{"formula": "SbTaO4", "sg": "Cmc21, No. 36", "xc": "HSE06", "calculated band-gap energy [eV]": 3.91, "experimental value": "SbTaO4 (phase not stated): band gap = 3.7 eV (powder)"}
{"formula": "Zr2VCN2", "sg": "Cm, No. 8", "xc": "HSE06", "calculated band-gap energy [eV]": 0.00}
{"formula": "TiInSb", "sg": "P4/nmm", "xc": "HSE06", "calculated band-gap energy [eV]": 0.00}
{"formula": "InBi", "sg": "P4/nmm, No. 129", "case": "+2.25% shear strain between [100] and [001]", "xc": "PBEsol", "calculated band-gap energy [eV]": 0.00}
{"formula": "CsMgSbBr6", "sg": "P312, No. 149", "case": "at 6 GPa", "xc": "PBEsol", "calculated band-gap energy [eV]": 2.25}
{"formula": "Hf2Ge", "sg": "I4/mcm, No. 140", "case": "-3% biaxial strain in the (001) plane", "xc": "HSE06", "calculated band-gap energy [eV]": 0.00, "experimental value": "unstrained Hf2Ge (I4/mcm): band gap = 0 eV (metallic, no gap)"}
{"formula": "TaZr3C2N2", "sg": "Cmmm", "xc": "AM05", "calculated band-gap energy [eV]": 0.00}
{"formula": "Hf3SSe2Te3", "sg": "P3m1, No. 156", "case": "-4.5% biaxial strain in the (0001) plane, other dimensions held", "xc": "MS-B86bl", "calculated band-gap energy [eV]": 0.00}
{"formula": "ordered Ti0.25Zr0.75N", "sg": "Pmmm, No. 47", "xc": "HSE06", "calculated band-gap energy [eV]": 0.00}
{"formula": "VSi2", "sg": "Cmcm, No. 63", "xc": "HSEsol", "calculated band-gap energy [eV]": 0.00, "experimental value": "VSi2 (P6222): band gap = 0 eV (a metal, no gap)"}
{"formula": "Sr2HfS4", "sg": "I4/mmm, No. 139", "xc": "r2SCAN", "calculated band-gap energy [eV]": 0.92}
{"formula": "chalcopyrite AgInSe2", "case": "-3% uniaxial strain along [110]", "xc": "PBEsol", "calculated band-gap energy [eV]": 0.00, "experimental value": "unstrained AgInSe2 (chalcopyrite, I-42d): band gap = 1.2 eV (298 K)"}
{"formula": "MgHgZn2O4", "sg": "Pmm2, No. 25", "xc": "OFR2", "remark": "doubtful: the gap is so narrow that the bands may be crossed or inverted", "calculated band-gap energy [eV]": 0.12}
{"formula": "KNa4CuO2Se", "sg": "P4/mmm, No. 123", "xc": "HSEsol", "calculated band-gap energy [eV]": 2.73}
{"formula": "TaIrSi", "sg": "F-43m, No. 216", "case": "-3% uniaxial strain along [111]", "xc": "DSH", "calculated band-gap energy [eV]": 1.19}
{"formula": "Co2FeAl", "sg": "P4/mmm, No. 123", "xc": "PBEsol", "calculated band-gap energy [eV]": 0.00}
{"formula": "SrGeSSe", "sg": "P4/mmm, No. 123", "xc": "r2SCAN", "calculated band-gap energy [eV]": 0.79}
{"formula": "LaRuSn", "sg": "P4/nmm, No. 129", "xc": "HSE12s", "calculated band-gap energy [eV]": 0.00}
{"formula": "SnPb5Si2", "sg": "Amm2, No. 38", "xc": "HSE06", "calculated band-gap energy [eV]": 0.00}
{"formula": "In4Bi3P", "sg": "P-43m, No. 215", "xc": "BLYP", "calculated band-gap energy [eV]": 0.00}
{"formula": "LiBaSb", "sg": "P63/mmc, No. 194", "xc": "HSE06", "calculated band-gap energy [eV]": 1.29}
{"formula": "Mg6SeS5", "sg": "P-62m, No. 189", "xc": "HSE06", "calculated band-gap energy [eV]": 4.23}
{"formula": "ordered PbSe0.25Te0.75", "sg": "Cmmm, No. 65", "xc": "HSE06", "calculated band-gap energy [eV]": 0.74}
{"formula": "MgCN2", "sg": "R-3m, No. 166", "xc": "LDA", "calculated band-gap energy [eV]": 3.71}